[DFT-r2SCAN] chromium tetraboride [Im-3m]: volume = 9.4 Å³ per atom [measured: CrB4 (Immm): volume = 7.45 Å³/atom (diffraction)]
[r2SCAN+rVV10] AgBiBr4 [P2/m]: volume = 31.0 Å³ per atom
[r2SCAN+U] CuO8W2Yb [P2/c]: volume = 12.2 Å³ per atom [measured: volume = 12.07 Å³/atom (diffraction)]
[DFT-r2SCAN] GaRe2Ti3 [P4/mmm]: volume = 15.2 Å³ per atom